Simulation summary

| compound | symmetry | system | method | remark | result | expt. |
|---|---|---|---|---|---|---|
| Ag2Mo2O7 | P-1 | element: O, site: O2 | the Bethe-Salpeter equation for an X-ray absorption spectrum (on r2SCAN's bands) | at one of O's 7 sites | cross-section at the first peak of the O K edge by the Bethe-Salpeter equation 3.18 Mb | - |
| tetragonal lead telluride (PbTe2) | No. 140 | - | hybrid DFT (HSE06) | - | calculated band gap 0.0 eV | - |
| tetragonal ordered Cd0.75Zn0.25Se(102) surface | No. 121 | - | r2SCAN+rVV10 | - | ionization potential 6.0 eV | - |
| trigonal Mn-Fe-Ga compound Mn4Fe2Ga3 | No. 164 | - | r2SCAN, for the best-conducting or the mean polarisation | above a zero of ε1 at 1.91 eV that is too damped to count | energy of the lowest plasmon for the best-conducting or the mean polarisation 15.70 eV | - |
| orthorhombic Mg2OSe | No. 59 | - | DD-r2SCANH with spin-orbit coupling | - | calculated band gap 4.5 eV | - |
| BaTh3As4 | P63/mmc | - | r2SCAN with the coupling to phonons | - | Sommerfeld coefficient γ in r2SCAN 9.74 mJ/(mol K²) | - |
| tetragonal Er5BS4 | No. 87 | - | isotropic Eliashberg theory in r2SCAN | - | superconducting temperature by isotropic Eliashberg theory 0.0 K | - |
| cubic scandium hafnium nitride (ScHf3N4) | No. 221 | - | the Boltzmann equation for a metal (on r2SCAN's electron-phonon coupling, with PBEsol's spin-orbit correction) | - | mean free path of electrons at 300 K in r2SCAN, with any correction for spin-orbit coupling 6.5 nm; phonon-limited resistivity at 300 K 12.71 μΩ cm; resistivity at 300 K of a square wire 8 nm wide in r2SCAN, with any correction for spin-orbit coupling 20.0 μΩ cm; Drude lifetime of the electrons at 300 K in r2SCAN, with any correction for spin-orbit coupling 6.0 fs; ratio of the highest to the lowest resistivity by direction in r2SCAN, with any correction for spin-orbit coupling 1.00; phonon-limited resistivity at 300 K along the best direction in r2SCAN, with any correction for spin-orbit coupling 12.71 μΩ cm | - |
| Zn2Sn2SbP3 | C2 | (100) surface | r2SCAN+rVV10 | - | surface energy 0.8 J/m² | - |
| Ba3CrS5 | P63/mcm | - | DFT (r2SCAN) | - | contrast of the reflectance between polarisations at 633 nm 14 points; mean ε2 of the transitions between bands from 800 to 2500 nm 0.2; mean absorption of a small sphere in water from 700 to 1350 nm 10.4 μm² per μm³; mean absorption of a small sphere in water from 400 to 700 nm 5.9 μm² per μm³ | - |
| LaHI2 | P63/mmc | - | HSE06+D3 | - | net magnetic moment 0.0 μB per atom | - |
| MgZn2Se3 | Cmc21 | - | HSE06 with spin-orbit coupling where it matters, over all directions | - | mean electron effective mass 0.17 electron masses | - |
| HgCdO2 | C2/m | - | Boltzmann equation in r2SCAN+rVV10 | - | ratio of the best direction's lattice thermal conductivity to the worst's at 300 K by the Boltzmann equation in r2SCAN 2.26; lattice thermal conductivity in its worst direction at 300 K by the Boltzmann equation in r2SCAN 5.59 W/(m K); mean width of the phonons, as a share of their frequency, in r2SCAN with dispersion forces at 300 K 2.5 %; mean lattice thermal conductivity at 300 K by the Boltzmann equation in r2SCAN 8.95 W/(m K) | - |
| CoIn4 | Im-3m | - | r2SCAN+rVV10, from the Fermi surface | - | mean plasma frequency 6.58 eV | - |
| LiCuGe | P-6m2 | - | DFT (r2SCAN) | - | density 5.58 g/cm³; energy above competing phases 49 meV/atom; cohesive energy 3.31 eV/atom; states at Fermi level 0.26 per eV per atom | - |
| rhombohedral Mg-Zr compound MgZr2(0001) surface | No. 166 | - | r2SCAN+rVV10 | - | surface energy 1.4 J/m² | - |
| monoclinic Zr6P2N | No. 12 | - | DFT (r2SCAN) | - | volume 18 Å³ per atom | - |
| orthorhombic Ba2YCu2CoO7 | No. 46 | wavelength: 633, thickness: 10 | r2SCAN, from the optical spectrum | - | plasma energy of the free electrons 0.69 eV | - |
| monoclinic bismuth trioxide | - | - | DFT (r2SCAN) | - | volume 17 Å³ per atom | volume = 16.51 Å³/atom (diffraction) |
| orthorhombic cesium erbium mercury selenide (CsErHgSe3) | No. 63 | - | HSEsol | - | volume 30 Å³ per atom | - |
| Ni5B3 | I4/mcm | (213) surface, no spin | DFT (r2SCAN) | - | surface energy 2.2 J/m² | - |
| tetragonal cadmium beryllium sulfide (Cd3BeS4) | No. 121 | start: r²SCAN | G0W0@r2SCAN | - | least direct gap by G0W0 from r2SCAN 3.05 eV; excess of the least direct gap over the band gap by G0W0 from r2SCAN 0.00 eV | - |
| monoclinic HgIn4P4S | No. 8 | - | hybrid DFT (HSE06) | - | calculated least direct gap 1.29 eV; calculated band gap with spin-orbit coupling 1.26 eV | - |
| hexagonal lanthanum copper germanide (La3Cu2Ge4) | No. 189 | - | DFT (r2SCAN) | - | density 6.86 g/cm³; energy above competing phases 17 meV/atom; cohesive energy 4.70 eV/atom; states at Fermi level 0.32 per eV per atom | - |